Simulation summary

La3Cr2N6 (#139) by DFT-r2SCAN -> V/N 13 Å^3/atom
CoNi7Si16H (I4mm), no spin by DFT-r2SCAN -> V/N 13 Å^3/atom
orthorhombic bismuth metasilicate (#36) by r²SCAN+rVV10 -> V/N 14 Å^3/atom
beta-magnesium molybdate by DFT-HSE06 -> V/N 13 Å^3/atom; vs measured: volume 13.23 Å³/atom (293 K, diffraction)
Ca2Nb3Ge4 (#14) by DFT-r2SCAN -> V/N 19 Å^3/atom
Ir2Mo3O12 (#60) by r²SCAN+U -> V/N 17 Å^3/atom
MnPd12Bi3 (#123) by DFT-r2SCAN -> V/N 17 Å^3/atom
Ga8Ti8O27S (#1) by DFT-HSE06 -> V/N 12 Å^3/atom
Al2Ti4N3 (#164) by DFT-r2SCAN -> V/N 12 Å^3/atom
KScTe2 (#194) by DFT-r2SCAN -> V/N 33 Å^3/atom
alpha-gallium phosphate by DFT-HSE06 -> V/N 13 Å^3/atom; vs measured: volume 12.74 Å³/atom (293 K, diffraction)
Zn4B6O13 (#217) by r²SCAN+rVV10 -> V/N 9 Å^3/atom; vs measured: volume 9.07 Å³/atom (5 K, diffraction)
NbWO4 (#60) by r²SCANh -> V/N 11 Å^3/atom
Ca2CuAlO3S (#129) by DFT-r2SCAN -> V/N 13 Å^3/atom
Ti3N2S (#194) by DFT-r2SCAN -> V/N 11 Å^3/atom
Nb9As2S10 (#189) by B3LYP -> V/N 18 Å^3/atom